- W2NbTaAs8 in Cm, monoclinic, -3% biaxial strain parallel to (100), zero out-of-plane strain: r²SCAN mean distance to the nearest neighbour 2.514 Å, shortest distance from As to its first shell of neighbours 2.374 Å, longest distance from As to its first shell of neighbours 2.935 Å
- ZnGeAs2 in P-4m2: r²SCAN shear modulus (Hill average) 41.58 GPa, Young's modulus (Hill average) 104.3 GPa, energy relative to the I-42d structure 27.96 meV/atom, Poisson's ratio (Hill average) 0.255, longitudinal speed of sound in a polycrystal 4.871 km/s, transverse speed of sound in a polycrystal 2.794 km/s [experiment: ZnGeAs2 (I-42d): transverse speed of sound = 2.73 km/s]
- ordered Mg0.75Zn0.25O in R-3m, rhombohedral, under uniaxial strain of -0.5% in the [11-20] direction: rigid-ion Morse (force field) (remark: without LO-TO splitting) highest zone-center phonon 719 cm-1
- Al2CoIr in P4/mmm, tetragonal: GGA-PBEsol formation energy -0.76 eV/atom
- CdNiMn2Sb2 in R3m, rhombohedral, -3% biaxial strain parallel to (10-10), zero out-of-plane strain: MACE-MPA-0 (machine-learned potential) energy relative to the unstrained cell 11.57 meV/atom, mean in-plane stress, positive in tension -2.986 GPa
- Ga2S2Te in I41md, tetragonal: LDA calculated smallest direct gap 2.067 eV
- Re2AuNaO8 in I-4, tetragonal: GGA-PBEsol (remark: doubtful) hole mass (harmonic mean over directions) 3.966 m_e
- Ga3SbN4 in Cm, monoclinic, using the Ga3AlN4 cell parameters: r²SCAN calculated band gap 1.03 eV
- LaBaLiTeO6 in F-43m, cubic, P = 16 GPa: r²SCAN (remark: doubtful) hole mass (harmonic mean over directions) 1.238 m_e
- face-centered cubic iridium: SCAN bulk modulus 406 GPa [experiment: bulk modulus = 370 GPa (fcc)]
- TiZrCa2O6 in P4/mmm, tetragonal: SevenNet-l3i5 (machine-learned potential) (remark: without LO-TO splitting) highest zone-center phonon 797 cm-1
- Sn2NiAu in P-6m2, hexagonal, (0001) in-plane biaxial strain of -2.4%: LDA calculated band gap 0.00 eV
- germanium carbide in F-43m, cubic, using the SiC cell parameters: GGA-PBEsol bulk modulus 322 GPa
- NaCl-type stannous selenide: GGA-PBEsol shear modulus (Hill average) 32.75 GPa, Young's modulus (Hill average) 82.36 GPa, elastic constant C11 149.4 GPa, elastic constant C12 10.26 GPa, elastic constant C44 18.71 GPa, Poisson's ratio (Hill average) 0.258 [experiment: SnSe (Pnma): Young's modulus = 26.4 GPa (ultrasonic pulse echo), Poisson's ratio = 0.37 (ultrasonic pulse echo); SnSe (α, Pnma): shear modulus = 16 GPa]
- Hf2N2S in P63/mmc, hexagonal, (0001) in-plane biaxial strain of -1.5%: GGA-PBEsol lowest optical phonon at the zone centre (negative if imaginary) 54.38 cm⁻¹
- AlGa2InO6 in R3, rhombohedral, (0001) in-plane biaxial strain of -0.75%: GGA-PBE electron effective mass 0.24 m_e
- LiLaBi2O7 in I-4m2: PW91 volume 16.1 Å³/atom
- molybdenum monocarbide in F-43m, cubic, using the TaC cell parameters: GGA-PBE (remark: without LO-TO splitting) highest zone-center phonon 478 cm-1
- SnTiS4 in I-4, tetragonal: LDA formation energy -0.75 eV/atom
- Nb2TaHfN4 in P2/m, monoclinic, P = 2.5 GPa: SCAN volume 10.7 Å³/atom
- elemental antimony in P4/mmm, tetragonal: PW91 calculated band gap 0.00 eV [experiment: Sb (amorphous): band gap = 0.1 eV]
- manganese disulphide in Pnnm, orthorhombic, under uniaxial strain of -0.75% in the [100] direction: SevenNet-l3i5 (machine-learned potential) volume 14.1 Å³/atom [experiment: unstrained MnS2 (Pa-3): volume = 18.76 Å³/atom (diffraction)]
- MnPS3 in C2/m, +2.4% biaxial strain in the (001) plane: rev-vdW-DF2 magnetic moment 0.00 μB/atom
- HgSrBaAs2 in P3m1, trigonal, under uniaxial strain of +1.5% in the [1-100] direction: GGA-PBEsol mean transverse strain -0.589 %
- Hf3Si3N8 in R3, rhombohedral: r²SCAN calculated band gap 3.24 eV
- AuBO2 in R-3m, rhombohedral: revPBE mean Fermi velocity 2.627 10⁵ m/s
- Pb2ZrTiO6 in P4mm: GGA-PBE hole mass (harmonic mean over directions) 0.532 m_e
- ordered PbS0.2Se0.8 in Immm, orthorhombic: GGA-PBE volume 29.5 Å³/atom
- hafnium(III) nitride in P63/mmc, hexagonal, under uniaxial strain of +2.4% in the [0001] direction: PET-OMAD-S (machine-learned potential) volume 11.5 Å³/atom [experiment: unstrained HfN (Fm-3m): volume = 11.53 Å³/atom (diffraction)]
- α-cobaltous sulfate, (100) in-plane biaxial strain of -1.2%: GGA-PBE volume 11.4 Å³/atom [experiment: unstrained CoSO4 (Pnma): volume = 11.45 Å³/atom (diffraction)]
- W2ReMoO8, sheet: GGA-PBEsol lattice constant a 5.661 Å, lattice constant b 9.727 Å, mean distance to the nearest neighbour 2.022 Å, height between the outermost atoms 2.435 Å, shortest distance from O to its first shell of neighbours 2.018 Å, longest distance from O to its first shell of neighbours 2.047 Å
- c-boron monophosphide: GGA-PBE shear modulus (Hill average) 162.6 GPa, Young's modulus (Hill average) 365.4 GPa, elastic constant C11 339.9 GPa, elastic constant C12 73.02 GPa, elastic constant C44 185.5 GPa [experiment: shear modulus = 136 GPa, Young's modulus = 324 GPa, C11 = 315 GPa (293 K), C12 = 100 GPa (293 K), C44 = 160 GPa (zincblende, 298 K, Brillouin scattering)]